Computed values

In experiments on LiPd2Pb (Fm-3m), the volume is 16.26 Å³/atom (diffraction).
Task: estimate the optB88-vdW result for LiPd2Pb (No. 225).
Answer: volume per atom 17.7 Å^3/atom

Task: estimate the PW91 result for ordered Mg0.75Zn0.25O (No. 123) (biaxially strained by -2.4% in the (001) plane).
Answer: volume per atom 9.6 Å^3/atom

When LaNi2P2 (I4/mmm) is measured, the volume is 15.47 Å³/atom (diffraction).
Task: estimate the DFT (PBEsol) result for LaNi2P2 (No. 139).
Answer: volume per atom 14.9 Å^3/atom

As measured, ZnSe (F-43m) at ambient pressure has a volume of 22.55 Å³/atom (diffraction).
Task: estimate the PET-OMat-S (machine-learned potential) result for ZnSe (under 2 GPa).
Answer: volume per atom 22.9 Å^3/atom

In the lab, CaF2 (Fm-3m) at ambient pressure shows a volume of 13.59 Å³/atom (diffraction).
Q: What does PET-OMat-S (machine-learned potential) give for α-CaF2 (under 2 GPa)?
A: The volume per atom is 13.7 Å^3/atom.

Task: estimate the GFN1-xTB (tight binding) result for In2GaN3 (No. 164).
Answer: volume per atom 13.1 Å^3/atom

Q: What does PET-OMAD-S+D3(BJ) (machine-learned potential) give for 1T-SnS2 (biaxially strained by -1% in the (0001) plane)?
A: The volume per atom is 20.9 Å^3/atom.

Task: estimate the r2SCAN meta-GGA result for ordered W0.875Mo0.125 (No. 200).
Answer: volume per atom 16.1 Å^3/atom